[WC] rhombohedral CaCdO2 [R-3m]: calculated band gap = 1.77 eV; vs experiment: Cd0.5Ca0.5O (alloy, Fm-3m): optical gap 2.83 eV
[optB86b-vdW] tetragonal SrMg2In2 [I4/mmm]: electronic density of states near the Fermi level (within about 0.2 eV) = 0.451 states/eV per atom
[LC-ωPBE] LaCu2BiO2Se2 [P4mm], +1.5% biaxial strain in the (100) plane, other dimensions held: calculated band gap = 5.23 eV
[BEEF-vdW] CaHfIrAl [F-43m] (remark: doubtful): direction-averaged hole mass mh (harmonic mean) = 0.698 m_e